According to r²SCAN, Co$_2$CuZr$_6$ (I4/mcm, tetragonal) (remark: the magnetic order is undecided) has a largest atomic moment of 0.58 μB, a magnetisation of 0.00 T, a size of the spin polarisation at Fermi level of 0.0 % and a lead of parallel spins over the best other order of -2 meV per magnetic atom. At the r²SCAN level, GeRh$_3$Y$_2$ (R$\bar{3}$m, rhombohedral) shows a shear modulus of 55 GPa and a Young's modulus of 146 GPa. In the lab, AgInO2 (R-3m) shows a band gap of 2.1 eV (3-layer polytype, powder, diffuse reflectance). According to HSE, delafossite AgInO2 (R-3m) has a computed band gap of 1.64 eV. According to r²SCAN, Au$_3$CuS$_2$ (R$\bar{3}$m, rhombohedral) has a volume of 23.3 Å³ per atom. At the r²SCAN level, Bi$_2$FeGd$_6$ (P$\bar{6}$2m, hexagonal) shows a density of 8.99 g/cm³, an energy above competing phases of -14 meV/atom, a cohesive energy of 4.26 eV/atom and a states at Fermi level of 0.63 per eV per atom. According to HSE, H$_2$NiRb$_2$ (I4/mmm, tetragonal) has a computed band gap of 0.78 eV. According to r²SCAN, InS$_2$Ta (P6$_3$/mmc, hexagonal) has a density of 7.13 g/cm³, an energy above competing phases of -31 meV/atom, a cohesive energy of 5.07 eV/atom and a states at Fermi level of 0.35 per eV per atom. At the r2SCAN+D4 level, α-P4S4 (C2/c) shows a magnetic moment of 0.00 μB per atom. As measured, MnSe (cubic, Fm-3m) has a density of 5.45 g/cm³ (298 K). As measured, MnSe (α, Fm-3m) has a cohesive energy of 697.9 kJ/mol (0 K, mass spectrometry). According to GGA-PBE, manganese monoselenide (P$\bar{6}$m2, hexagonal) has a density of 5.76 g/cm³, an energy above competing phases of 181 meV/atom, a cohesive energy of 3.52 eV/atom and a states at Fermi level of 0.13 per eV per atom. At the GGA-PBE level, FeCo2B (I-4) shows a largest atomic moment of 2.28 μB, a magnetisation of 1.37 T, a size of the spin polarisation at Fermi level of 43 % and a lead of parallel spins over the best other order of 82 meV per magnetic atom. At the r²SCAN level, Sb$_3$Sr$_4$ (I$\bar{4}$3d, cubic) shows a formation energy of -1.23 eV per atom. According to r²SCAN, CrMg$_2$O$_6$Ru (R3, rhombohedral) has a largest atomic moment of 2.28 μB, a magnetisation of 0.00 T and a lead of parallel spins over the best other order of -89 meV per magnetic atom. According to DFT (r2SCAN), FeGa$_2$O$_4$ (I4$_1$/amd, tetragonal) (start: r²SCAN) has a band gap of the r2SCAN run from which G0W0 starts of 0.14 eV. According to r²SCAN, Lu$_6$MnSn$_2$ (P$\bar{6}$2m, hexagonal) has a largest atomic moment of 3.63 μB, a magnetisation of 0.01 T, a size of the spin polarisation at Fermi level of 79 % and a lead of parallel spins over the best other order of 50 meV per magnetic atom. At the r²SCAN level, EuLuAl2O6 (Pmc21) shows a computed least direct gap of 0.73 eV. At the r2SCAN+rVV10 level, Bi$_2$HgTe$_4$ (P6$_3$mc, hexagonal) shows a magnetic moment of 0.00 μB per atom. Experiment gives ZnCN2 (I-42d) a volume of 13.16 Å³/atom (293 K, diffraction). At the r2SCAN+D4 level, zinc carbodiimide (P6$_3$/mmc, hexagonal) shows a volume of 10.5 Å³ per atom. At the GGA-PBE level, Ir$_3$W (P6$_3$/mmc, hexagonal) shows a volume of 14.8 Å³ per atom. According to HSEsol, GaInSe$_4$Zn (I$\bar{4}$, tetragonal) has a computed band gap of 2.20 eV. At the RPBE against the same mixture level, Pb$_2$S$_3$ (Pnma, orthorhombic) (compare: mixture) shows an energy in RPBE above the mixture of its competing phases of 242 meV per atom. At the GGA-PBE level, O$_{11}$Y$_2$Zr$_4$ (Cm, monoclinic) shows a computed band gap of 3.98 eV. According to r²SCAN, BrMg$_2$N (P$\bar{3}$m1, trigonal) has a density of 3.23 g/cm³ and a cohesive energy of 3.33 eV/atom. At the r²SCAN level, Sc3Ti5Nb8 (Pm-3m) shows a formation energy of 0.21 eV per atom. At the r²SCAN level, GaLiNbRh (F$\bar{4}$3m, cubic) shows a formation energy of -0.57 eV per atom. According to r²SCAN, IrRuSiTa (Cmc2$_1$, orthorhombic) has a formation energy of -0.66 eV per atom. According to GGA-PBE, Na$_2$RbS$_4$Sb (I$\bar{4}$2m, tetragonal) has a volume of 29.7 Å³ per atom. At the HSE level, Br$_6$In$_2$Zr (P4/mnc, tetragonal) shows a computed band gap of 2.91 eV. According to r2SCAN+rVV10, Mg4CrAsSe3 (P4/nmm) has a density of 4.39 g/cm³, an energy above competing phases of 35 meV/atom and a cohesive energy of 3.59 eV/atom. At the r2SCAN+rVV10 level, CrN$_2$Sc (R$\bar{3}$m, rhombohedral) shows a magnetic moment of 0.00 μB per atom. According to r2SCAN+rVV10, BaCrSe$_3$ (P2$_1$, monoclinic) has a density of 5.14 g/cm³, an energy above competing phases of 26 meV/atom and a cohesive energy of 4.19 eV/atom. At the r2SCAN+rVV10 level, Cu$_2$O$_5$RbTa (P4/mmm, tetragonal) shows a largest altermagnetic splitting of 0.28 eV, a mean altermagnetic splitting of 0.038 eV and a lead of the best altermagnetic order over the best other of 0.0 meV per magnetic atom. According to GGA-PBE, Os$_7$Si$_6$Ta$_4$ (Im$\bar{3}$m, cubic) has a density of 14.63 g/cm³, an energy above competing phases of 114 meV/atom, a cohesive energy of 7.35 eV/atom and a states at Fermi level of 0.48 per eV per atom.